DFT results

InAl5P6 in C222 by PBEsol → static dielectric constant 11.0
monoclinic Ba2BiTaO6, +2% [001] uniaxial strain, lateral dimensions fixed by PBEsol → strain energy 4.462 meV per atom, uniaxial stress σ (positive in tension) 4.518 GPa
Sc2ZnSnO6 in R3 by MACE-MPA-0 (machine-learned potential) → average volume per atom 12.0 Å3/atom
dilithium peroxide in P-62m by LDA → average volume per atom 7.8 Å3/atom [observed: LiO (P63/mmc): volume 8.37 Å³/atom (diffraction)]
NiCu2Sn in Amm2, on the lattice of AgCu2Sn by AM05 → electronic DOS in a window of about ±0.2 eV centered on the Fermi energy 0.557 states/eV per atom
V3ZnC2 in P63/mmc by PET-MAD-S 1.6 (machine-learned potential) → softest optical mode frequency at q = 0 (negative if unstable) 66.33 cm-1
B19 MoRh by r2SCAN → E_f -0.19 eV/atom
ordered ZnS0.25Se0.75 in P-43m by PBEsol+U → calculated band gap Eg 1.51 eV
FeCuZn6 in P4/mmm by LDA (remark: not the ground state) → calculated band gap Eg 0.00 eV
Al5NP4 in Imm2 by PET-MAD-S 1.6 (machine-learned potential) → average volume per atom 18.1 Å3/atom
AgIrZn2 in I-4m2 by PET-OMat-S (machine-learned potential) → softest optical mode frequency at q = 0 (negative if unstable) 91.54 cm-1
CaPtGaAl2 in I4mm by PET-OMat-S (machine-learned potential) → softest optical mode frequency at q = 0 (negative if unstable) 99.66 cm-1
K2Mg2SbBi in P4mm by PBEsol → bulk modulus B0 23 GPa
HfSe in P-6m2 by MS-PBEl → average volume per atom 19.1 Å3/atom
perovskite barium tin oxide by r2SCAN → E_f -2.46 eV/atom
LiRuF6 in P312 by MS2 (remark: doubtful: it includes the strain energy of another functional's geometry) → E_f -2.03 eV/atom